DFT results

formula; symmetry; functional; result; observed
KS₆; P1, No. 1; HSE06; calculated direct band gap 2.14 eV; -
Ag2NiSiSe4; P1; r2SCAN+rVV10; calculated direct band gap 0.46 eV; -
MoO3; Pcca; HSE06; calculated direct band gap 2.80 eV; MoO3 (orthorhombic alpha-MoO3, Pnma): smallest direct gap 3.2 eV (nanostructure, diffuse reflectance spectroscopy)
Mn₂FeAl₄Si₂; I4/mmm, No. 139; HSE06; calculated direct band gap 1.87 eV; -
α-magnesium hydride; -; HSE06; "calculated direct band gap 5.78 eV; D_calc 1.45 g/cm3; formation energy with respect to competing phases -219 meV/atom"; density 1.45 g/cm³
Cs₂WO₄ (cesium tungstate); Fmm2, No. 42; HSE06; calculated direct band gap 6.43 eV; -
Cs₃TeF; Pm3̄m, No. 221; HSE06; "calculated direct band gap 3.16 eV; calculated band gap including spin-orbit coupling 2.92 eV"; -
Mg2SeF2; I41/amd; HSE06; "calculated direct band gap 4.21 eV; calculated band gap including spin-orbit coupling 4.07 eV; D_calc 3.04 g/cm3; formation energy with respect to competing phases 96 meV/atom"; -
Cd₄AuAl(BF₄)₄F₁₂; P1̄, No. 2; HSE06; "calculated direct band gap 3.64 eV; calculated band gap including spin-orbit coupling 3.69 eV"; -
NaBe2BO4; I-42m; r2SCAN; calculated direct band gap 7.31 eV; -
Ni₂GaO₂(BO₃); Pbam, No. 55; HSE06; "calculated direct band gap 4.82 eV; D_calc 5.54 g/cm3; formation energy with respect to competing phases -15 meV/atom"; -
CuV2O5; P1; HSE06; calculated direct band gap 1.27 eV; -
ordered In₀.₂₅Ga₀.₇₅N; Pmc2₁, No. 26; HSE06; "calculated direct band gap 2.19 eV; calculated band gap including spin-orbit coupling 2.19 eV"; In0.25Ga0.75N (alloy, P63mc): band gap 2.55 eV (film, 105 nm, 295 K, optical transmission)
TeO3; Cmcm; HSE06; "calculated direct band gap 2.76 eV; calculated band gap including spin-orbit coupling 2.76 eV"; TeO3 (R-3c): band gap 3.1 eV (reanalysis of a published diffuse reflectance spectrum)
NaAl₇ON₇H; C2/m, No. 12; HSE06; calculated direct band gap 4.78 eV; -
Bi₂(SO₄)₃ (bismuth(III) sulfate); R3̄, No. 148; HSE06; "calculated direct band gap 5.97 eV; calculated band gap including spin-orbit coupling 4.66 eV"; -